Computed values

Crystal	Symmetry	System	Functional	Remark	Calculated band gap [eV]	lab value
Cu12As4S13	I-43m	-	r²SCAN	-	0.00	Cu12As4S13 (I-43m): band gap 1.75 eV (nanostructure)
PbxFe1−xS (x = 0.875)	Fm-3m	substitutionally disordered alloy	HSE	-	0.93	-
Al0.369Ga0.631P	F-43m	random alloy	HSE	-	2.27	-
telluronevskite (Bi3TeSe2)	-	-	r²SCAN+rVV10	-	0.00	-
(VxMn1−x)2O5 (x = 0.75)	Pmmn	substitutionally disordered alloy	HSE	-	2.36	-
TixZr1−xO2 (x = 0.95)	Pbca	substitutionally disordered alloy	HSE	-	3.91	undoped Ti0.95Zr0.05O2 (alloy, rutile, P42/mnm): optical gap 2.81 eV (ceramic, diffuse reflectance Tauc plot)
Sr0.967Ag0.033O	Fm-3m	random alloy	HSE	-	1.07	-
Ru7B3	P63mc	-	r²SCAN	-	0.00	band gap 0 eV (a metal, no gap)
Y1.3Sc0.7Si2O7	C2/m	random alloy	HSE	The cell didn't keep the structure that is given, since the atoms of one kind of site moved 0.11 Å together, so its values are those of a distorted form	6.55	-
LuNbxTa1−xO4 (x = 0.65)	C2/c	substitutionally disordered alloy	HSE	-	5.26	-
octachloronaphthalene	P21/c	-	r²SCAN+rVV10	-	2.27	-
oxyapatite (Ca10O(PO4)6)	-	-	r²SCAN	-	3.49	-
BPxAs1−xO4 (x = 0.762)	I-4	substitutionally disordered alloy	HSE	-	7.77	-
Pb0.733La0.267Se	Fm-3m	random alloy	HSE	The cell didn't keep the structure that is given, since its atoms moved up to 0.9 Å from their sites and it was strained by 5%, so its values are those of a distorted form	0.23	-
BaGa2Br6	R3	-	r²SCAN+rVV10	-	3.60	-
rock-salt scandium monosulfide	Fm-3m	-	r²SCAN	-	0.00	band gap 0 eV (metallic, no gap)